Computed values

According to HSE12s, SrZrO3 (R-3c) has a calculated smallest direct gap of 5.734 eV.
According to HSE06 hybrid DFT, ordered In<sub>0.75</sub>Al<sub>0.25</sub>P<sub>0.75</sub>As<sub>0.25</sub> (P3m1) (ε<sub>biax</sub> = -2.25% in the (0001) plane) has a calculated smallest direct gap of 1.339 eV, a hole mass (harmonic mean over directions) of 0.236 m_e, an energy relative to the unstrained cell of 12.46 meV/atom and a mean in-plane stress, positive in tension of -3.648 GPa.
According to r2SCAN+D3(BJ), GeGaBiSe (P3m1) has a calculated smallest direct gap of 0.447 eV.
According to GLLB-SC, BaBiSe<sub>2</sub>F (P4/nmm) (+0.5% uniaxial strain parallel to [110]) has a calculated smallest direct gap of 1.445 eV.
At the HSE06+D3 level, InSb<sub>3</sub>S<sub>2</sub>Te<sub>4</sub> (Pm) shows a calculated smallest direct gap of 1.079 eV.
At the HSE06 hybrid DFT level, Rb<sub>5</sub>AgO<sub>2</sub>Te (P4/mmm) shows a calculated smallest direct gap of 2.429 eV.
According to HSEsol, silver tetrathiophosphate (Ag<sub>3</sub>PS<sub>4</sub>) (P-43m) has a calculated smallest direct gap of 1.835 eV. Experimentally, Ag3PS4 (Pmn21) has an optical gap of 2.43 eV (at room temperature, by diffuse reflectance).
According to HSE06 hybrid DFT, MgGa<sub>2</sub>SiO<sub>6</sub> (R3) has a calculated smallest direct gap of 5.729 eV and a median energy of the optical transitions of 13.51 eV.
At the evGW0@r2SCAN level, aluminium telluride (Al<sub>2</sub>Te<sub>3</sub>) (I4<sub>1</sub>md) shows a calculated smallest direct gap of 3.242 eV. Experiment gives Al2Te3 (hexagonal, P63mc) a band gap of 2.2 eV.
At the TASK level, ordered Cd<sub>0.25</sub>Hg<sub>0.75</sub>S (P-43m) (using the MgHg<sub>3</sub>S<sub>4</sub> cell parameters) shows a calculated smallest direct gap of 1.002 eV.
According to HSE06+D3, C6H6N4O2 (P-1) (+1.5% biaxial strain in the (001) plane) has a calculated smallest direct gap of 4.055 eV, an energy relative to the unstrained cell of 0.229 meV/atom and a mean in-plane stress, positive in tension of 0.258 GPa.
At the HSE06+D3(BJ) level, BiSF (P6<sub>3</sub>mc) shows a calculated smallest direct gap of 2.643 eV.
At the B3LYP level, Cu<sub>3</sub>TaS<sub>3</sub>Te (R3m) (+2% uniaxial strain parallel to [1-100]) shows a calculated smallest direct gap of 3.490 eV.
At the GLLB-SC level, Ba<sub>2</sub>CdSb<sub>2</sub> (Cmc2<sub>1</sub>) shows a calculated smallest direct gap of 1.072 eV.
At the HSE06 hybrid DFT level, CdMg7S6Se2 (P3m1) shows a calculated smallest direct gap of 3.403 eV.
At the SCAN0 level, RaSb2O6 (P-31m) (-1.5% biaxial strain in the (0001) plane) shows a calculated smallest direct gap of 6.062 eV.